1. hcp Co in P63/mmc, (0001) surface: DFT (r2SCAN) electron work function 5.00 eV [measured: work function = 5.1 eV (hcp, (0001) face, 300 K, photoemission)]
2. FeCoGe₂(10-1) surface in P2₁: DFT (r2SCAN) electron work function 4.74 eV
3. Ca₅Sb₃(0001) surface in P6₃/mcm: DFT (r2SCAN) electron work function 2.23 eV
4. PtTlPb(110) surface in F-43m: r²SCAN+rVV10 electron work function 4.19 eV
5. LiSn₂Te₃(0001) surface in P-3m1: r²SCAN+rVV10 electron work function 3.84 eV
6. HfW6O12 in R-3, (11-20) surface: DFT (r2SCAN) electron work function 4.39 eV
7. Ti₂CuAl₃(11-23) surface in R-3m: DFT (r2SCAN) electron work function 4.20 eV
8. C15b NdMgNi₄(100) surface: DFT (r2SCAN) electron work function 3.94 eV
9. LaRuGe(001) surface in P4/nmm: DFT (r2SCAN) electron work function 2.21 eV
10. Sc6Ni5 in Immm, (123) surface, no spin: DFT (r2SCAN) electron work function 3.52 eV
11. Fe3Si in Pm-3m, (221) surface: DFT (r2SCAN) electron work function 4.36 eV
12. C15 NbCo₂(311) surface in Fd-3m: DFT (r2SCAN) electron work function 4.47 eV
13. Cu2NiIn in Cmcm, (110) surface, no spin: DFT (r2SCAN) electron work function 4.47 eV
14. Tb₂MoSi₂(001) surface in C2/m: DFT (r2SCAN) electron work function 3.15 eV
15. half-Heusler MgAuSn(100) surface in F-43m: DFT (r2SCAN) electron work function 4.28 eV
16. FeRh2Zn in P4/mmm, (102) surface: DFT (r2SCAN) electron work function 4.64 eV
17. LiSiB(10-10) surface in P6₃mc: DFT (r2SCAN) electron work function 2.34 eV
18. ε-FeSi(100) surface, non-spin-polarized: DFT (PBEsol) electron work function 4.64 eV
19. ScTa5C6 in C2/m, (10-1) surface: DFT (r2SCAN) electron work function 3.40 eV
20. Hf₄TaN₅(001) surface in I4/m: DFT (r2SCAN) electron work function 2.31 eV
21. NaHfTi₂N₄(0001) surface in R-3m: DFT (r2SCAN) electron work function 2.65 eV
22. Ag₁₃Zn₂(100) surface in P-1: DFT (r2SCAN) electron work function 4.09 eV
23. CaNiIr(101) surface in Imma, non-spin-polarized: DFT (PBEsol) electron work function 2.54 eV
24. FeNiSi₂(10-1) surface in P2₁: DFT (r2SCAN) electron work function 5.02 eV
25. Pt₄Zn(231) surface in I4/m: DFT (r2SCAN) electron work function 5.23 eV
26. YPdIn2 in Cmcm, (021) surface: DFT (r2SCAN) electron work function 3.82 eV
27. LiThCu₄(041) surface in Cmmm: DFT (r2SCAN) electron work function 3.34 eV
28. VW₄Ge₂Si(310) surface in I4/mcm: DFT (r2SCAN) electron work function 4.33 eV
29. Co₅SiB₂(112) surface in I4/mcm: DFT (r2SCAN) electron work function 4.42 eV
30. ScTi₂Tc₄(01-15) surface in R-3m: DFT (r2SCAN) electron work function 3.82 eV
31. NbPS(001) surface in Immm: r²SCAN+rVV10 electron work function 5.22 eV
32. Cu₂MnN₂(10-14) surface in R-3m: DFT (r2SCAN) electron work function 5.50 eV